Simulation summary

ZrSn2S3Se3 in P3m1
functional: PBE+D3(BJ)
lattice constant a: 3.716 Å
lattice constant c: 17.64 Å
density: 5.211 g/cm³
mean distance to the nearest neighbour: 2.634 Å
mean distance from Zr to its 6 nearest neighbours: 2.679 Å

Mg2GaAl3O8 in R-3m
functional: r2SCAN+D3(BJ)
calculated widest gap near the Fermi level: 5.339 eV
calculated gap between filled and empty levels: 5.339 eV

Sn3GeSi2N8 in Pm, neutral Si-on-Sn antisite (site 2 of 3), 28-atom cell
functional: PBEsol
mean outward shift of the defect site's first shell of neighbours: -0.233 Å
largest shift of a host atom: 0.290 Å

Ag3Cu3Sn2 in Pmm2
functional: PBE+D3
remark: doubtful: it includes the strain energy of another functional's geometry
formation energy: 0.0 eV per atom

LiGaO2 in P41212, (001)-oriented surface, 8.0-Å-thick slab
functional: PBEsol
electron affinity: 3.7 eV

Sn2GeSi in Cm, (010) surface, 8.3 Å film
functional: PBEsol
surface energy: 0.7 J/m²

Nb2CN in R-3m, neutral Nb vacancy, supercell of 28 atoms
functional: PBEsol
mean outward shift of the defect site's first shell of neighbours: 0.041 Å
largest shift of a host atom: 0.144 Å

TaV2B6 in R-3m
functional: PBE
volume: 8 Å³ per atom

hexagonal close-packed Al, (10-10)-oriented surface, 19.7-Å-thick slab
functional: WC
work function: 4.1 eV
measured: Al (phase not stated): work function 4.41 eV (one particular crystal face)

W2MoSiGe5 in C2, (001)-oriented surface, 20.2-Å-thick slab
functional: PBEsol
work function: 4.5 eV

PbCdSeTe in R3m, (11-20)-oriented surface, 8.7-Å-thick slab
functional: PBE
electron affinity: 3.5 eV

HfMoN2 in P-6m2, (11-20)-oriented surface, 5.9-Å-thick slab
functional: PBEsol
work function: 4.0 eV

TlSe-type TlInSe2
functional: r2SCAN
volume: 29 Å³ per atom
measured: volume 27.77 Å³/atom (diffraction)

ZnSiP2 in P3m1, (11-20)-oriented surface, 7.5-Å-thick slab
functional: PBE
remark: doubtful: it includes the strain energy of another functional's geometry
surface energy: 0.4 J/m²

Li2CdMn3O8 in R-3m, neutral Mn vacancy, supercell of 28 atoms
functional: PBE
remark: doubtful
net spin moment of the cell: 11 μB

Ta4NbMo3C6 in Pm
functional: PBEsol
density: 11.92 g/cm³
mean distance to the nearest neighbour: 2.143 Å
lattice constant a: 5.348 Å
lattice constant b: 3.091 Å
lattice constant c: 10.08 Å
β of the conventional cell: 100.3 °